DFT results

| Formula | Space group | System | Method | Remark | Calculated bandgap energy [eV] | expt. |
|---|---|---|---|---|---|---|
| RaAlInTe4 | I222 | +1.2% uniaxial strain along [100] | HSEsol | - | 1.97 | - |
| AgAlSe2 | P3m1 | -1.5% biaxial strain in the (0001) plane, other dimensions held | DFT-r2SCAN | - | 1.48 | unstrained AgAlSe2 (I-42d): band gap 2.55 eV |
| rhombohedral CsNaPdH$_2$ | R3m, No. 160 | - | rSCAN | - | 1.89 | - |
| cubic CuBC$_4$N$_4$ | P-43m, No. 215 | - | N12 | - | 3.45 | - |
| rhombohedral Ti$_4$Nb$_3$ | R-3m, No. 166 | - | DFT-HSE06 | - | 0.00 | - |
| cubic Ra$_2$ZrSnO$_6$ | Fm-3m, No. 225 | +2% isotropic strain within the (001) plane | r2SCAN+D3(BJ) | - | 4.08 | - |
| trigonal Si$_2$CGe | P3m1, No. 156 | +0.8% isotropic strain within the (0001) plane | DFT (LDA) | - | 0.00 | - |
| hexagonal ScTiIr | P-62m, No. 189 | - | DFT-HSE06 | - | 0.00 | - |
| tetragonal Cs$_2$GeF$_2$Cl$_4$ | I4/mmm, No. 139 | - | r2SCAN+D3(BJ) | - | 3.54 | - |
| rhombohedral Mg$_3$Zr$_2$ | R-3m, No. 166 | +1% isotropic strain within the (0001) plane | LDA (VWN) | - | 0.00 | - |
| tetragonal Ti$_2$Ag | I4/mmm, No. 139 | - | HISS | - | 0.00 | - |
| cubic HfPtNiZn | F-43m, No. 216 | +1% isotropic strain within the (111) plane | HSE12+SOC | - | 0.00 | - |
| tetragonal SrTaIr | P4/nmm, No. 129 | - | DFT-HSE06 | - | 0.00 | - |
| tetragonal CuIn$_4$AlSe$_8$ | P-42m, No. 111 | - | DFT-HSE06 | - | 1.30 | - |
| orthorhombic Pb$_3$ZnSTe$_3$ | Amm2, No. 38 | - | HSE03 | - | 1.05 | - |
| orthorhombic SrB$_2$Se$_4$ | Cccm, No. 66 | - | DFT-r2SCAN | - | 1.98 | - |
| MgRuAs | P-62m | - | N12-SX | - | 0.00 | - |
| trigonal CsAu$_3$Se$_2$ | P-3m1, No. 164 | at the lattice parameters of CsAu$_3$Te$_2$ | DFT-HSE06 | doubtful: two programs disagree under PBEsol | 3.49 | - |
| monoclinic VRh | P2/m, No. 10 | +2% isotropic strain within the (001) plane | DFT-HSE06 | - | 0.00 | - |
| SrZn3Ga | I4mm | - | HISS+SOC | - | 0.00 | - |
| tetragonal KAlSiO$_4$ | I-4, No. 82 | - | RS-DDH | - | 8.67 | - |
| phenacite-type Ge$_3$N$_4$ | - | -2% isotropic strain within the (10-10) plane | M05-2X | - | 7.28 | - |
| monoclinic Sn$_2$TiSe$_4$Te$_2$ | C2/m, No. 12 | P = 1.5 GPa | r2SCAN+D3(BJ) | - | 0.00 | - |
| tetragonal Cu$_3$PtGa$_4$ | P4/mmm, No. 123 | at the lattice parameters of Ir$_3$PtGa$_4$ | vdW-DF2 | - | 0.00 | - |
| trigonal ScAlN$_2$ | P3m1, No. 156 | - | GW (G0W0@HSE06) | - | 4.74 | - |
| cubic Mg$_3$NSb | Pm-3m, No. 221 | P = 6 GPa | GW (G0W0@PBE) | - | 1.38 | Mg3NSb (Pm-3m): smallest direct gap 1.3 eV (film, 295 K, optical absorption onset) |
| monoclinic Cu$_3$InFe$_2$S$_6$ | C2, No. 5 | - | DFT-HSE06 | not the ground state; doubtful | 0.39 | - |
| monoclinic NbVSe$_5$ | C2, No. 5 | - | HSE12s | - | 0.00 | - |
| rhombohedral Hf$_2$CCd | R3m, No. 160 | - | r2SCAN+rVV10 | - | 0.00 | - |
| Y2Zn6In | P-3m1 | - | DFT-r2SCAN | - | 0.00 | - |
| rock-salt TaC | Fm-3m, No. 225 | under uniaxial strain of -1.5% in the [111] direction | DFT-HSE06 | - | 0.00 | - |
| YSc2In3Te6 | C2/m | - | DFT-HSE06 | doubtful: so small a gap may close between the k-points | 0.07 | - |